r2SCAN predicts that MnAg3S4 (space group I-42m) has a density of states within about 0.4 eV of the Fermi energy of 0.411 states/eV per atom, a spin polarisation near the Fermi level of 60.43 %, a Voigt–Reuss–Hill shear modulus of 8.92 GPa, a Hill-averaged Young's modulus of 25.55 GPa, a C$_{11}$ of 76.20 GPa and a C$_{12}$ of 60.65 GPa.
LDA predicts that VCr2 (space group I4/mmm) has a density of states within about 0.2 eV of the Fermi energy of 0.479 states/eV per atom and an average electron speed at the Fermi level of 5.836 10⁵ m/s.
LDA predicts that Au$_{6}$BSn$_{2}$ (space group Fm$\bar{3}$m) has a theoretical band gap of 0.00 eV.
r2SCAN predicts that Ga5N2PAs2 (space group R3m) (on the lattice of Al5N2PAs2) has a nearest-neighbor distance averaged over all atoms of 2.139 Å and a mean distance between the Ga site and its first-shell neighbors of 2.216 Å.
PET-OMat-S (machine-learned potential) predicts that Al$_{3}$In$_{2}$As$_{3}$P$_{2}$ (space group R3m) has a Voigt–Reuss–Hill shear modulus of 35.70 GPa, a Hill-averaged Young's modulus of 90.29 GPa, a C$_{11}$ of 118.4 GPa, a C$_{12}$ of 41.11 GPa, a C$_{13}$ of 32.28 GPa and a C$_{33}$ of 127.0 GPa.
r2SCAN+D3(BJ) gives InBiSb$_{2}$Se$_{6}$ (space group Cm) a min. optical phonon freq. at Γ (imag. as negative) of 44.92 cm⁻¹.
PBE0 gives HfZr2S2Se4 (space group P3m1) (+0.75% biaxial strain in the (0001) plane) a theoretical direct band gap of 2.368 eV.
r2SCAN predicts that AgCuAu$_{2}$Sc$_{2}$ (space group I4/mmm) has a volume per atom of 17.5 Å³/atom.
HSE06 predicts that GaPt$_{2}$Mg (space group I4/mmm) has a volume per atom of 14.9 Å³/atom.
PBEsol gives HgCd$_{3}$S$_{2}$Se$_{2}$ (space group R3m) (biaxially strained by +3% in the (10$\bar{1}$0) plane, cell otherwise fixed) a min. optical phonon freq. at Γ (imag. as negative) of 25.87 cm⁻¹.
r2SCAN+rVV10 predicts that RuCoSrGe$_{2}$ (space group I$\bar{4}$m2) has a density of states within about 0.2 eV of the Fermi energy of 0.492 states/eV per atom.
In experiments on unstrained CdTe (F-43m), the volume is 34.01 Å³/atom (diffraction). WC predicts that CdTe (-2% (111) biaxial strain) has a volume per atom of 33.1 Å³/atom.